compound	symmetry	case	functional	remark	highest-frequency Γ mode without LO–TO splitting [cm-1]	lab value
AgGaC4N4	P-43m	-	DFT (r2SCAN)	without LO-TO splitting	2289	-
InB4N5	Imm2, No. 44	-	GFN1-xTB (tight binding)	doubtful: it relaxed to a cell whose proportions differ from the given one's by over 8%; without LO-TO splitting	1035	-
VAs	I41md	-	DFT (LDA)	without LO-TO splitting	319	-
Ca2AuCuP2	P-6m2	-0.5% biaxial strain in the (10-10) plane	DFT (PBEsol)	without LO-TO splitting	310	-
Ba2CoGa	R3m, No. 160	uniaxial [11-20] strain of +1%	hybrid DFT (HSE06)	without LO-TO splitting	168	-
LaLuCo2Si2	Imma	-	PET-OMat-S (machine-learned potential)	doubtful: it relaxed to a cell whose proportions differ from the given one's by over 8%; without LO-TO splitting	359	-
BC8 silicon	-	at 2 GPa	modified Tersoff (force field)	without LO-TO splitting	534	Si (Fd-3m) at ambient pressure: highest zone-centre phonon = 520 cm⁻¹ (Raman scattering)
AuAg2Sn2Sb	R-3m	-	DFT (PBEsol)	without LO-TO splitting	158	-
Ag3AuSe2	R32, No. 155	uniaxial [11-20] strain of +1%	PET-MAD-S 1.6 (machine-learned potential)	without LO-TO splitting	201	-
quaternary Heusler MnCoNiSn	F-43m	-	DFT (PBEsol)	without LO-TO splitting	235	-
YLuBiO2	I4mm	-	DFT (PBEsol)	without LO-TO splitting	550	-
CdHe2SnF6	Fm-3m, No. 225	-	SevenNet-l3i5 (machine-learned potential)	without LO-TO splitting	547	-
MgAs2S6	C2/m, No. 12	-	MACE-MPA-0 (machine-learned potential)	without LO-TO splitting	359	-
TaRhNi2	I4/mmm	-	hybrid DFT (HSE06)	without LO-TO splitting	246	-
ScAgCuIn	F-43m, No. 216	-	SG4	without LO-TO splitting	218	-
Ca6SeS5	P-62m, No. 189	-	PET-OMat-S+D3(BJ) (machine-learned potential)	without LO-TO splitting	307	-
MgZrPdAg	F-43m, No. 216	-	DFT (PBEsol)	without LO-TO splitting	251	-
TiCr5	C2/m, No. 12	-	DFT (r2SCAN)	without LO-TO splitting	364	-
MgZn3S2Te2	Amm2	-	DFT (r2SCAN)	without LO-TO splitting	332	-
In6P2As3Sb	P-4m2, No. 115	-	PET-OMAD-S+D3(BJ) (machine-learned potential)	without LO-TO splitting	316	-
Si2CSn	Fmm2	-1.5% biaxial strain in the (010) plane	PET-OMAD-S (machine-learned potential)	without LO-TO splitting	694	-
Cd3HgSe4	R3m	-	DFT (PBEsol)	without LO-TO splitting	191	-
Ta2W2Ru	C2/m, No. 12	-	PET-MAD-S 1.6 (machine-learned potential)	without LO-TO splitting	185	-
HfZr3C	Pm-3m, No. 221	-	DFT (LDA)	without LO-TO splitting	520	-
Y2PtTe	R-3m, No. 166	-	DFT (PBEsol)	without LO-TO splitting	171	-
NiInGe	F-43m, No. 216	-	optPBE-vdW	without LO-TO splitting	176	-
Pb3Sn3S4Se2	P3m1, No. 156	uniaxial [0001] strain of +1%	DFT (r2SCAN)	without LO-TO splitting	234	-
ordered TiI0.5Cl0.5Br2	Pm, No. 6	-	r2SCAN+D3(BJ)	without LO-TO splitting	358	-
SrSnF6	P312	-	SevenNet-l3i5 (machine-learned potential)	without LO-TO splitting	541	-
delafossite LaCuO2	-	uniaxial [11-20] strain of +1%	MACE-MPA-0 (machine-learned potential)	without LO-TO splitting	619	unstrained LaCuO2 (3-layer polytype, R-3m): highest zone-centre phonon = 652 cm⁻¹ (powder, Raman)
ε-tetramanganese nitride	-	uniaxial [001] strain of +0.5%	PET-OMat-S (machine-learned potential)	without LO-TO splitting	617	-
Ag3VTe4	P-43m, No. 215	-	vdW-DF	without LO-TO splitting	236	-